Compound, Space group, System, Method, Remark, Result, lab value
Ge5Sn, No. 119, -, GGA-PBEsol, -, ρ_calc 5.399 g/cc; mean distance to the closest neighbouring atom 2.502 Å; unit-cell parameter a 4.114 Å; cell length c 17.51 Å; mean distance d_avg of the 4 nearest atoms from the Sn site 2.606 Å, -
ZrTaC2, No. 166, +2.4% axial strain along [0001] at fixed cross-section, PET-OMat-S (machine-learned potential), -, E(ε) − E(0) 10.06 meV atom⁻¹; uniaxial normal stress (compression negative) 10.85 GPa, -
Co3Ni5Si3Ge, No. 6, -, PET-OMat-S (machine-learned potential), -, polycrystalline shear modulus in the Voigt-Reuss-Hill approximation 75.67 GPa; isotropic Young's modulus in the Voigt–Reuss–Hill (VRH) scheme 201.0 GPa; polycrystalline Poisson's ratio ν (Hill average) 0.328; longitudinal wave velocity of the polycrystalline aggregate 6.144 km/s; transverse acoustic velocity v_T in polycrystalline form 3.106 km/s; Debye temperature from elastic constants 465.2 K, -
BaPbO3, No. 74, relaxed from C2/m, AM05, doubtful: it includes the strain energy of another functional's geometry, formation energy per atom -1.70 eV/atom, -
Pd3Nb2Se8, No. 55, -, SevenNet-0 (machine-learned potential), -, cell volume per atom 24.6 Å^3/atom, -
HfTiB2, No. 11, -, PET-OMat-S (machine-learned potential), -, cell volume per atom 11.9 Å^3/atom, -
Mg5Al, No. 10, -, GGA-PBE, -, cell volume per atom 21.7 Å^3/atom, -
FePt2Pd, No. 123, -, GGA-PBEsol, -, total magnetic moment per atom 1.09 μB per atom, -
HgCdSe2, No. 156, -, PET-OMat-S (machine-learned potential), -, lowest optical phonon frequency at Γ (imaginary shown as negative) 28.47 cm-1, -
KF, No. 225, -, GGA-PBE, -, polycrystalline Poisson's ratio ν (Hill average) 0.262; longitudinal wave velocity of the polycrystalline aggregate 4.628 km/s; transverse acoustic velocity v_T in polycrystalline form 2.630 km/s; Debye temperature from elastic constants 321.1 K, "Poisson's ratio 0.275 (isotropic average of measured elastic constants), longitudinal speed of sound 4.641 km/s (298 K), transverse speed of sound 2.587 km/s (298 K), Debye temperature 340 K (calorimetric)"
Cd2AlO4, No. 227, -, GGA-PBE, doubtful, density of states N(E) averaged over approximately E_F ± 0.4 eV 0.586 states/eV per atom, -
TlGaS2, No. 140, -, PET-OMAD-S (machine-learned potential), -, formation energy per atom -0.61 eV/atom, -
HfTaC2, P4/mmm, -, PW91, -, formation energy per atom -0.85 eV/atom, -
Cs2NaAlF6, Fm-3m, on the lattice of Cs2NaFeF6, CHGNet 0.3.0 (machine-learned potential), -, polycrystalline shear modulus in the Voigt-Reuss-Hill approximation 8.02 GPa; isotropic Young's modulus in the Voigt–Reuss–Hill (VRH) scheme 21.99 GPa; single-crystal elastic constant C11 30.60 GPa; single-crystal elastic constant C12 27.45 GPa; single-crystal elastic constant C44 19.80 GPa; polycrystalline Poisson's ratio ν (Hill average) 0.371, -
zinc-blende PbSe, -, -, rev-vdW-DF2, -, cell volume per atom 40.0 Å^3/atom, "PbSe (Fm-3m): volume 28.45 Å³/atom (120 K, diffraction)"
Mg3CuO4, No. 221, -, GGA-PBEsol, -, density of states N(E) averaged over approximately E_F ± 0.2 eV 0.170 states/eV per atom; polycrystalline shear modulus in the Voigt-Reuss-Hill approximation 108.5 GPa; isotropic Young's modulus in the Voigt–Reuss–Hill (VRH) scheme 269.1 GPa; single-crystal elastic constant C11 295.9 GPa; single-crystal elastic constant C12 110.4 GPa; single-crystal elastic constant C44 120.5 GPa, -
Na2PdBr3Cl, Amm2, -, GGA-PBEsol, -, electron band mass 0.61 m_0, -
Al4P2AsSb, No. 25, under uniaxial strain of +1.5% in the [001] direction, GGA-PBE, -, E(ε) − E(0) 1.250 meV atom⁻¹; uniaxial normal stress (compression negative) 1.145 GPa, -
NbNiAl2, No. 119, under +1.5% shear between [110] and [001], GGA-PBEsol, -, mean distance to the closest neighbouring atom 2.665 Å; shortest Ni–neighbor distance in the first coordination shell 2.666 Å; maximum first-shell bond length around nickel 2.786 Å, -
YSc4GaN6, Cmmm, +0.8% biaxial strain in the (010) plane, GGA-PBEsol, -, E(ε) − E(0) 1.797 meV atom⁻¹; half-trace of the in-plane stress tensor (compression negative) 3.068 GPa, -
Ga8As7P, No. 156, under biaxial strain of -0.8% in the (0001) plane, PET-MAD-S 1.6+D3(BJ) (machine-learned potential), without LO-TO splitting, highest-frequency Γ mode without LO–TO splitting 364 cm-1, -
WMoS2Se2, No. 187, -, r2SCAN+D3(BJ)-ATM, -, formation energy per atom -0.86 eV/atom, -
fcc Pt, -, -, rev-vdW-DF2, -, density of states N(E) averaged over approximately E_F ± 0.2 eV 1.845 states/eV per atom; average v_F 4.160 10⁵ m/s; polycrystalline shear modulus in the Voigt-Reuss-Hill approximation 65.27 GPa; isotropic Young's modulus in the Voigt–Reuss–Hill (VRH) scheme 180.9 GPa; single-crystal elastic constant C11 330.0 GPa; single-crystal elastic constant C12 232.7 GPa, "shear modulus 61 GPa (fcc, commercial purity), Young's modulus 171 GPa (face-centered cubic), C11 346.7 GPa (fcc, 298 K), C12 250.7 GPa (fcc, 298 K)"
NbWSe4, No. 187, under biaxial strain of -2.4% in the (0001) plane, PBE+D3(BJ), -, (0001) out-of-plane strain 0.875 %, -
tetragonal GeO2, -, under +1.12% shear between [110] and [001], rigid-ion Morse (force field), -, lowest optical phonon frequency at Γ (imaginary shown as negative) 217.1 cm-1, -
AlB2, P6/mmm, -, revPBE, without LO-TO splitting, highest-frequency Γ mode without LO–TO splitting 971 cm-1, "highest zone-centre phonon 980 cm⁻¹ (hexagonal AlB2-type, Raman scattering)"
B1 ZrN, -, -2.4% axial strain along [001] at fixed cross-section, SevenNet-l3i5 (machine-learned potential), -, E(ε) − E(0) 11.38 meV atom⁻¹; uniaxial normal stress (compression negative) -12.99 GPa, -
PtNi2Cu, No. 187, -, DFT-LDA, -, calculated band gap E_g 0.00 eV, -
MnRhIn2, No. 225, 3 GPa, GGA-PBE, -, density of states N(E) averaged over approximately E_F ± 0.2 eV 0.771 states/eV per atom; average v_F 3.731 10⁵ m/s; DOS spin polarization near E_F -44.82 %; maximum atom-resolved spin moment 3.523 Bohr magnetons, -
NbWHf2O8, No. 6, -, MACE-MPA-0 (machine-learned potential), -, lowest optical phonon frequency at Γ (imaginary shown as negative) -143.7 cm-1, -
wurtzite ZnSe, -, -, DFT-LDA, -, electron band mass 0.09 m_0, ZnSe (F-43m): electron mass 0.134 m_e (conduction band edge)
Sr2Hg4TlIn, R-3m, -, MACE-MPA-0 (machine-learned potential), -, lowest optical phonon frequency at Γ (imaginary shown as negative) 29.29 cm-1, -